{"compound": "Ga3P2As", "space_group": "I-4m2, #119", "method": "PBE+D4", "atomic volume [A^3/atom]": 21}
{"compound": "orthorhombic barium titanate", "method": "SevenNet-l3i5+D3(BJ) (machine-learned potential)", "atomic volume [A^3/atom]": 13, "experiment": "volume = 12.87 Å³/atom (diffraction)"}
{"compound": "ScCd2", "space_group": "P6/mmm, #191", "system": "under an applied pressure of 3 GPa", "method": "PBEsol", "atomic volume [A^3/atom]": 20}
{"compound": "TaSn", "space_group": "P-6m2, #187", "method": "PET-OMAD-S (machine-learned potential)", "atomic volume [A^3/atom]": 28}
{"compound": "silica", "space_group": "Cc, #9", "system": "-4.5% uniaxial strain parallel to [100]", "method": "Tersoff (force field)", "atomic volume [A^3/atom]": 16, "experiment": "unstrained SiO2 (Cc): volume = 14.74 Å³/atom (diffraction)"}
{"compound": "Hf3Cu4Ge2", "space_group": "P-62m, #189", "method": "PET-OMat-S (machine-learned potential)", "atomic volume [A^3/atom]": 16}
{"compound": "TiMoAl2", "space_group": "Amm2, #38", "method": "EAM (force field)", "atomic volume [A^3/atom]": 17}
{"compound": "silver selenide", "space_group": "I4/mmm, #139", "method": "SevenNet-l3i5 (machine-learned potential)", "atomic volume [A^3/atom]": 23, "experiment": "Ag2Se (P212121): volume = 19.80 Å³/atom (diffraction)"}
{"compound": "SnCoPF", "space_group": "P4/mmm, #123", "method": "PBE", "atomic volume [A^3/atom]": 18}
{"compound": "Ta5NbN6", "space_group": "R3, #146", "system": "under an applied pressure of 12 GPa", "method": "PBE", "atomic volume [A^3/atom]": 13}
{"compound": "In3Cu5O4", "space_group": "C2, #5", "method": "r2SCAN", "atomic volume [A^3/atom]": 17}
{"compound": "SiZr3O8", "space_group": "Pmm2", "method": "LDA", "atomic volume [A^3/atom]": 10}
{"compound": "Heusler MnCo2Si", "method": "PBE", "atomic volume [A^3/atom]": 11, "experiment": "volume = 11.09 Å³/atom (diffraction)"}
{"compound": "RbKTiCl6", "space_group": "F-43m, #216", "system": "+0.5% uniaxial strain parallel to [001]", "method": "PET-OMAD-S (machine-learned potential)", "atomic volume [A^3/atom]": 26}
{"compound": "YAgOS", "space_group": "I-4m2, #119", "method": "PBE", "atomic volume [A^3/atom]": 18}
{"compound": "B27 titanium monosilicide", "system": "-1.2% equibiaxial strain in (100)", "method": "PET-OMAD-S (machine-learned potential)", "atomic volume [A^3/atom]": 14}
{"compound": "PZT 50/50", "space_group": "Pmm2, #25", "method": "LDA", "atomic volume [A^3/atom]": 13}
{"compound": "cubic SrTiO3", "space_group": "Pm-3m", "system": "started as Pm-3m", "method": "MACE-MPA-0 (machine-learned potential)", "atomic volume [A^3/atom]": 12, "experiment": "volume = 11.85 Å³/atom (diffraction)"}
{"compound": "Mn2Re2O7", "space_group": "Fd-3m, #227", "method": "PBEsol", "atomic volume [A^3/atom]": 11}
{"compound": "SnGa4Se7", "space_group": "Pc", "system": "+0.5% uniaxial strain along [001]", "method": "PBEsol", "atomic volume [A^3/atom]": 26, "experiment": "unstrained SnGa4Se7 (Pc): volume = 26.25 Å³/atom (293 K, diffraction)"}
{"compound": "ordered Sc0.75Ga0.25N", "space_group": "P6_3mc, #186", "method": "PBE", "atomic volume [A^3/atom]": 13}
{"compound": "cesium silver antimony iodide", "space_group": "Fm-3m, #225", "method": "r2SCAN", "atomic volume [A^3/atom]": 44}
{"compound": "gallium phosphide", "space_group": "R-3m, #166", "system": "-1% equibiaxial strain in (11-20)", "method": "MACE-MPA-0+D3(BJ) (machine-learned potential)", "atomic volume [A^3/atom]": 20, "experiment": "unstrained GaP (F-43m): volume = 20.24 Å³/atom (diffraction)"}
{"compound": "HfZrGe2O8", "space_group": "C222, #21", "method": "PBE", "atomic volume [A^3/atom]": 13}
{"compound": "Ba2ZnTeO6", "space_group": "Fm-3m, #225", "method": "PBE", "atomic volume [A^3/atom]": 14}
{"compound": "ZnMnSeS", "space_group": "P3m1, #156", "system": "-1.6% equibiaxial strain in (0001)", "method": "PBE", "atomic volume [A^3/atom]": 22}
{"compound": "SrBa2F6", "space_group": "P-3m1, #164", "method": "SevenNet-l3i5 (machine-learned potential)", "atomic volume [A^3/atom]": 19}
{"compound": "Au3Si", "space_group": "Fm-3m", "method": "PBEsol", "atomic volume [A^3/atom]": 17}
{"compound": "Si2C3", "space_group": "I-4m2, #119", "system": "+2.4% uniaxial strain parallel to [001]", "method": "CHGNet 0.3.0 (machine-learned potential)", "atomic volume [A^3/atom]": 10}
{"compound": "ordered Mg0.2Zn0.8S", "space_group": "R3m, #160", "system": "+3% equibiaxial strain in (0001)", "method": "PET-OMat-S (machine-learned potential)", "atomic volume [A^3/atom]": 22}
{"compound": "cubic Mn3Ga", "space_group": "Fm-3m", "method": "PBEsol", "remark": "not the ground state", "atomic volume [A^3/atom]": 11}
{"compound": "Sn2WSiO8", "space_group": "R3m", "method": "WC", "atomic volume [A^3/atom]": 27}